First-principles data

Formula & Space group & Case & Functional & Remark & Result & measured \\
\hline
Mg$_2$GeSiN$_4$ & Pc, monoclinic & uniaxial [100] strain of +3.6%, laterally clamped & GGA-PBEsol & doubtful & strain energy 13.08 meV per atom & - \\
MgZnO$_2$ & R$\bar{3}$m, rhombohedral & +2% equibiaxial strain in (0001) & revPBE+D3(BJ) & - & mean atomic volume 9.8 Å3/atom & - \\
InGaP$_2$ & P3m1, trigonal & +0.8% equibiaxial strain in (0001) & HSE06@PBE & - & theoretical bandgap 1.10 eV & InGaP2 (phase not stated): band gap = 1.83 eV (p-type layer in tandem cell) \\
ReSTe & P-6m2 & at 4 GPa & DFT-LDA & - & DOS near E$_F$ (about ±0.2 eV) 0.845 states/eV per atom; maximum local spin moment 0.000 μB & - \\
Sc4Te2Se & R-3m & -3% biaxial strain in the (0001) plane, other dimensions held & GGA-PBEsol & - & average nearest-neighbor distance ⟨d$_{NN}$⟩ 2.765 Å; min. Sc–1NN distance 2.634 Å; longest Sc–neighbour distance in the first coordination sphere 3.164 Å & - \\
Cd2SeTe & P4/mmm & - & GGA-PBEsol & without LO-TO splitting & ω$_{max}$(Γ) 143 1/cm & - \\
chromium niobate (CrNbO$_4$) & Cmmm, orthorhombic & uniaxial [010] strain of +2.25%, laterally clamped & HSE06 hybrid DFT & - & magnetization M 0.50 Bohr magnetons per atom & - \\
zinc sulphide (ZnS) & P6$_3$/mmc, hexagonal & - & GGA-PBEsol & - & crystal density 5.054 g/cm3; average nearest-neighbor distance ⟨d$_{NN}$⟩ 2.520 Å; cell parameter a 3.565 Å; lattice constant c 5.816 Å; closest interatomic contact involving zinc 2.520 Å & ZnS (wurtzite, P63mc): density = 4.09 g/cm³ (natural mineral) \\
LaIr$_5$ & P6/mmm, hexagonal & - & r2SCAN meta-GGA & - & crystal density 17.03 g/cm3; average nearest-neighbor distance ⟨d$_{NN}$⟩ 2.727 Å; cell parameter a 5.358 Å; lattice constant c 4.313 Å; average first-shell bond length around the Ir site 2.662 Å & a = 5.385, c = 4.213 Å (diffraction) \\
barium nickel fluoride (BaNiF$_4$) & Cmc2$_1$, orthorhombic & - & PBE+U & - & cell parameter a 4.180 Å; b-axis length 14.79 Å; lattice constant c 5.876 Å & a = 4.14 Å (on the paper's own axes) \\
CoAg & P$\bar{6}$m2, hexagonal & -2.4% [1$\bar{1}$00] uniaxial strain & GGA-PBE & - & theoretical bandgap 0.00 eV & - \\
RuNi$_2$Pb & Fm$\bar{3}$m, cubic & - & GGA-PBEsol & - & E$_f$ 0.40 eV atom⁻¹ & - \\
GeSiO4 & Cmmm & +1.2% uniaxial strain along [001] & GGA-PBEsol & - & frequency of the lowest Γ-point optical mode (negative values denote imaginary frequencies) 185.9 1/cm; mean electronic dielectric constant ε$_∞$ 3.921 & - \\
BaCaZr$_2$O$_6$ & Fm$\bar{3}$m, cubic & - & vdW-DF-cx & doubtful & harmonic mean of the directional hole effective masses 1.221 m_e & - \\
YScTa2O8 & P2 & -0.8% biaxial strain in the (001) plane & GGA-PBEsol & - & theoretical min. direct gap 4.198 eV & - \\
gallium phosphide (GaP) & F$\bar{4}$3m, cubic & lattice fixed to that of InP & GFN1-xTB (tight binding) & - & isotropic shear modulus μ (Hill approximation) 28.06 GPa; VRH Young's modulus 64.04 GPa; stiffness matrix element C11 62.75 GPa; stiffness matrix element C12 13.25 GPa; stiffness matrix element C44 30.51 GPa; Poisson's ratio (Hill) 0.141 & unstrained GaP (zincblende, F-43m): shear modulus = 58 GPa (isotropic polycrystal average), Young's modulus = 142.9 GPa (isotropic polycrystal average), Poisson's ratio = 0.307 \\